| formula | space group | system | functional | remark | result | lab value |
|---|---|---|---|---|---|---|
| Ca9Pd6H2 | R-3 | - | r²SCAN | - | volume 22.6 Å³/atom | - |
| AgW2S4I | P2/c | interstitial H | the study of a defect (r2SCAN+rVV10, against HSE06's band edges) | - | E_form (mid-gap Fermi level, growth conditions favoring the defect) 1.64 eV | - |
| TaWSi4 | P6422 | - | r²SCAN | - | bulk modulus K 215 GPa | - |
| Zn4O(AsO4)2 | P21/c | - | r²SCAN | - | ρ 5.15 g/cm3; energy above the convex hull of competing phases 0 meV atom⁻¹; cohesive energy (E_coh) 4.02 eV/atom | - |
| MnSc4AlNb6O24 | P-1 | - | r²SCAN | - | bulk modulus K 185 GPa | - |
| Cu17SiP9 | I-4m2 | - | r²SCAN | - | theoretical VBM–CBM gap 0.00 eV | - |
| Mg12Zn3RhTe16 | I-43m | - | r2SCAN+rVV10 | - | theoretical VBM–CBM gap 0.98 eV | - |
| K2Li2TiO4 | P21/c | - | HSE06 | - | theoretical Eg (direct) 5.95 eV | - |
| Sc2Se | P4/nmm | - | r²SCAN | - | shear modulus G 55 GPa; elastic modulus (E) 134 GPa | - |
| Tm5SiS5 | C2/m | neutral V_S center | r²SCAN | 4f moments left out | vacancy-induced change in total magnetic moment 0.00 Bohr magnetons | - |
| FeSb2 | Pnnm | - | r²SCAN | - | magnetic moment 0.14 μ_B/atom | - |
| Ba4Sb3O10 | Cm | - | r²SCAN | - | heat of formation -2.29 eV/atom | - |
| Li2GeI4 | R-3m | - | r2SCAN+rVV10 | - | magnetic moment 0.00 μ_B/atom | - |
| (010)-oriented AgHIF surface | Cmc21 | - | r2SCAN+rVV10 | - | γ_surf 0.11 J/m^2 | - |
| Zr4AlC2 | P63/mmc | neutral V_C center, C-rich | r²SCAN | - | defect formation enthalpy ΔHf 3.24 eV | - |
| KBeAs | P4/nmm | - | HSE06 | - | theoretical Eg (direct) 1.73 eV; bandgap calculated with spin–orbit coupling (SOC) 1.58 eV | - |
| GaMoO3 | C2/m | - | r2SCAN+U | - | magnetic moment 0.00 μ_B/atom | - |
| SbAs | R3m | - | r2SCAN+D4 | - | ρ 6.30 g/cm3; energy above the convex hull of competing phases -8 meV atom⁻¹; density of states at the Fermi energy 0.09 per eV per atom | SbAs (hexagonal, R-3m): density = 6 g/cm³ (298 K) |
| ZnGa5HfN7 | Cm | - | r²SCAN | - | heat of formation -0.73 eV/atom | - |
| K2B3C13 | P6/mmm | - | r²SCAN | - | theoretical VBM–CBM gap 0.00 eV | - |
| Pt | P63/mmc | - | LDA | - | average surface energy γ_avg of the Wulff particle 2.06 J/m^2; fractional area of the dominant set of symmetry-equivalent faces on the Wulff polyhedron 29 %; equilibrium morphology flatness 1.01; elongation of the equilibrium crystal shape 1; equilibrium crystal shape (ECS) sphericity Ψ 0.94; formation energy of a 5 nm nanoparticle 0.276 eV/atom | Pt (Fm-3m): mean surface energy = 2.49 J/m² (by extrapolating the liquid's surface tension to 0 K) |
| Hg2Cd | P63/mmc | - | r2SCAN+rVV10 | - | heat of formation 0.03 eV/atom | - |
| rocksalt VC | - | H_i center | r²SCAN | - | change in total cell magnetisation on addition of one hydrogen atom 0.00 Bohr magnetons | - |
| GeAs | C2/m | - | r²SCAN | - | heat of formation -0.06 eV/atom | - |
| KZr2Ir2Pt2AlAs2 | R-3m | (0001) surface | r²SCAN | - | E_vac − EF 1.00 eV | - |
| Cs2NdScS4 | P2/c | - | HSE06 | 4f levels left out | theoretical Eg (direct) 2.78 eV; bandgap calculated with spin–orbit coupling (SOC) 2.75 eV | - |
| Ti2VSi2 | P4/mbm | - | r²SCAN | - | volume 14.5 Å³/atom | - |
| TaMnGa4Al2 | P-4m2 | - | r²SCAN | - | volume 15.3 Å³/atom | - |
| BeGaAlGeN4 | Pc | - | DD-RSH-CAM with spin-orbit coupling | - | theoretical VBM–CBM gap 5.34 eV | - |
| Na3Pr2YO6 | C2/c | - | HSE06 | 4f levels left out | theoretical Eg (direct) 5.51 eV | - |
| RhIr | P-6m2 | no spin | r²SCAN | - | ρ 17.50 g/cm3; cohesive energy (E_coh) 6.24 eV/atom; density of states at the Fermi energy 1.346 per eV per atom | - |
| EuSi62S | R3m | - | r²SCAN | - | volume 20.4 Å³/atom | - |